First-principles data

Boltzmann equation in r2SCAN gives Ag2HgGeS4 in Pc a mean fractional phonon linewidth at T = 300 K from r²SCAN Boltzmann transport calculations of 8.77 %. r²SCAN predicts that the (01-12) surface of Fe3Ni2 in R-3m has a surface energy γ of 2.37 J/m². r²SCAN gives triclinic Ni7PdSi8 in P-1 a bulk modulus B of 178 GPa. r²SCAN gives hexagonal tantalum diboride a solar absorptance of a flat surface of 22 %, a luminous transmittance in daylight (10 nm film) of 22.2 %, a −ε′/ε″ (555 nm) of 0.75, a power reflection coefficient at 555 nm of 68 % and a 555 nm reflectivity contrast between light polarizations of 5 points. r2SCANh gives triclinic SrLa2Bi2Mg3O12 in P1 an electronic contribution to the dielectric constant of 4.08, a min ω_opt(Γ) of 77 cm⁻¹ and a highest phonon frequency at Γ with the non-analytical term correction of 690 cm⁻¹. r²SCAN predicts that tetragonal K2CdGeS4 in I-42m has an enthalpy of formation of -1.02 eV atom⁻¹. Boltzmann equation in r2SCAN, with Mg's mass set to 88.8 gives tetragonal AgMg2GaTe4 in I-42m (temperature: 300, mass of: Mg, mass: 88.8) a relative coherence contribution to the lattice thermal conductivity at 300 K (BTE, r2SCAN, one element's mass changed) of 3.05 %, a four-phonon scattering fraction for heat-carrying modes at 300 K from the Boltzmann transport equation with r2SCAN and an altered atomic mass for one element of 20.7 %, a Λ_50 at 300 K (phonon BTE, r2SCAN, mass of one element changed) of 92.4 nm, a r2SCAN phonon thermal conductivity in the a direction at 300 K from Boltzmann transport theory with one element's mass artificially altered of 2.69 W m⁻¹ K⁻¹, a b-direction κ_ph at 300 K from the Peierls–Boltzmann equation at the r²SCAN level, with one element assigned a different atomic mass of 2.69 W m⁻¹ K⁻¹ and a κ_ph ∥ c (300 K, phonon BTE, DFT-r2SCAN, modified mass for one element) of 2.78 W m⁻¹ K⁻¹. r²SCAN predicts that orthorhombic Na5VO5 in Pbcm has an enthalpy of formation of -2.08 eV atom⁻¹. r²SCAN predicts that BiCu3S3 in P212121 has a D_calc of 6.12 g/cm^3, an energy relative to the most stable decomposition products of 12 meV/atom and an E_coh of 3.55 eV atom⁻¹. In the lab, BiCu3S3 (P212121) shows a density of 6.19 g/cm³ (wittichenite). r2SCAN0 predicts that orthorhombic BaY2O4 (barium yttrium oxide) in Pnma has a net magnetic moment μ of 0.00 μB per atom. the bands' velocities (r2SCAN, with PBEsol's spin-orbit correction) gives Os7B3 in P63mc a plasma frequency (r2SCAN, with any SOC correction) of 2.68 eV. r2SCANh predicts that wurtzite aluminium nitride (remark: without LO-TO splitting) has a top zone-centre optical mode of 750 cm⁻¹. Experimentally, AlN (F-43m) has a highest zone-centre phonon of 646 cm⁻¹ (film, infrared spectroscopic ellipsometry). r²SCAN predicts that monoclinic CuPt2S4 in P2/m has a shear elastic modulus of 44 GPa and an E of 116 GPa. r2SCAN with independent particles and HSE06's gap, where absorption reaches 1 per μm predicts that delafossite copper(I) gallium oxide in R-3m (remark: by direct transitions alone, 2.00 eV above the indirect gap) has a photon energy at which the absorption coefficient reaches 1 μm⁻¹ of 4.45 eV. HSE06, without spin-orbit coupling gives orthorhombic Li2C2 (dilithium acetylide) in Immm a calculated absorber energy bandgap (E_g) in the photodiode of 4.68 eV. r²SCAN predicts that the (114) surface plane of tetragonal Sr2Pd4As3 in I-4m2 has a work function Φ of 3.91 eV.